[HSE06 hybrid DFT] BeK4P2(11-20) surface (R-3m, No. 166), 8.3 Å thick layer: calculated smallest direct gap = 0.805 eV
[HSE06 hybrid DFT] GaIn2NSb2(11-20) surface (P3m1, No. 156), 4.1 Å thick layer: calculated smallest direct gap = 2.117 eV
[DFT-LDA] Sn2Pb2SeTe3(0 1 0) surface (C2/m, No. 12), 11.1 Å thick layer (remark: doubtful: the gap is so narrow that the bands may be crossed or inverted): calculated smallest direct gap = 0.049 eV
[EV93] BaCa3Se4 (P4/mmm), (110) surface, 12.2 Å film: calculated smallest direct gap = 2.399 eV
[sX-LDA] Ca2SrO3(10-10) surface (P-3m1, No. 164), 12.0 Å thick layer: calculated smallest direct gap = 1.446 eV
[HSE06 hybrid DFT] Gd2S3-type Sc2O3: calculated smallest direct gap = 4.039 eV; vs measured: Sc2O3 (Ia-3): band gap = 6.3 eV
[DFT (PBEsol)] LuHOSe (P21/m), (010) surface, 7.8 Å film: calculated smallest direct gap = 2.827 eV
[HSE06+D3(BJ)] Nb3TeI7 (P3m1, No. 156): calculated smallest direct gap = 1.184 eV
[HISS+SOC] MgHg2SeTe2 (Cm), (010) surface, 4.5 Å film: calculated smallest direct gap = 2.675 eV
[HSE06 hybrid DFT] AlGaSe3(11-20) surface (R3c, No. 161), 12.9 Å thick layer (remark: doubtful: the cells may differ in a second way, such as a distortion that only some of them made, so their differences needn't come from the stated change): calculated smallest direct gap = 1.867 eV
[r2SCAN+rVV10] Ag2CaSrAs2 (P-3m1, No. 164) (remark: doubtful: the gap is so narrow that the bands may be crossed or inverted): calculated smallest direct gap = 0.135 eV
[HSE06 hybrid DFT] PdRb2O2 (Cmc2_1, No. 36): calculated smallest direct gap = 3.074 eV